Simulation summary

Experiment gives SrFe2As2 (I4/mmm) a = 3.926, c = 12.375 Å (tetragonal ThCr2Si2 type, powder X-ray diffraction).
Task: estimate the r²SCAN+D3 result for SrFe2As2 in I4/mmm, No. 139.
Answer: lattice constant a 3.948 Å and lattice constant c 12.531 Å